DFT results

## Al1 Co1 Cu2 Pt2 [Fmm2, #42], pressure: 6 GPa
DFT-LDA results
net magnetization: 0.14 μB/atom

## Ag [Fm-3m]
PET-OMat-S (machine-learned potential) results
vL (polycrystal): 3.409 km s⁻¹
transverse acoustic velocity vT in polycrystalline form: 1.476 km s⁻¹
Debye temperature from elastic constants: 189.9 K
observed: longitudinal speed of sound 3600 m/s, or 3.6 km/s (typical value), transverse speed of sound 1.61 km/s (isotropic), Debye temperature 225 K (compiled low-temperature limit)

## ordered Mg2Sc3Hf0.5Zr0.5 [I4/mmm, #139], +2% (001) biaxial strain
rev-vdW-DF2 results
near-Fermi-level density of states (DOS, window half-width ≈ 0.4 eV): 1.134 states/eV per atom

## GaAlPAs [Pmm2], -3% biaxial strain in the (001) plane, other dimensions held
HSE results
calculated VBM–CBM gap: 1.64 eV

## Re3 Sb2 V3 [R32, #155]
SevenNet-l3i5 (machine-learned potential) results
remark: without LO-TO splitting
highest phonon wavenumber at q = 0 (without LO–TO splitting): 232 cm-1

## Hf1 Re1 S2 Se2 [P-3m1, #164]
r²SCAN+SOC results
near-Fermi-level density of states (DOS, window half-width ≈ 0.2 eV): 0.491 states/eV per atom
highest spin moment of any atom: 1.468 μB
maximum magnitude of the site-projected orbital moment: 0.107 μB

## Be1 Cd4 S5 [I-4m2, #119]
PET-MAD-S 1.6+D3(BJ) (machine-learned potential) results
formation energy from the elements: -0.89 eV/atom

## Cr1 Mn1 Pt6 [P4/mmm, #123]
r²SCAN results
near-Fermi-level density of states (DOS, window half-width ≈ 0.2 eV): 1.041 states/eV per atom
spin polarization near the Fermi level: 45.84 %
highest spin moment of any atom: 4.150 μB

## Al1 Ir1 Li1 Nb1 [P-43m, #215]
SevenNet-0 (machine-learned potential) results
formation energy from the elements: -0.38 eV/atom

## ZnCuSi2O6 [R3]
GGA-PBEsol results
average volume per atom: 9.0 Å³/atom

## Ag1 Cu1 In2 Te4 [I-42m, #121]
PET-OMat-S+D3(BJ) (machine-learned potential) results
average volume per atom: 31.5 Å³/atom

## lanthanum gallate [Pm-3m, #221]
rev-vdW-DF2 results
formation energy from the elements: -2.87 eV/atom

## Co2 Ga1 Pt1 Sc4 [R-3m, #166]
r²SCAN+rVV10 results
calculated VBM–CBM gap: 0.00 eV

## BaIrGeO6 [P312], +2% biaxial strain in the (0001) plane, other dimensions held
rSCAN results
net magnetization: 0.33 μB/atom

## As1 Ga3 P1 Sb1 [P3m1, #156], P3m1 site ordering, fraction of unlike pairs = 8%
HSE results
remark: doubtful: it includes the strain energy of another functional's geometry
total energy with respect to the P3m1 configuration with 33% unlike-atom pairs: -0.622 meV atom⁻¹

## AlB4P3As2 [R3m]
SCAN+rVV10 results
reciprocal of the direction-averaged inverse hole effective mass: 0.373 m₀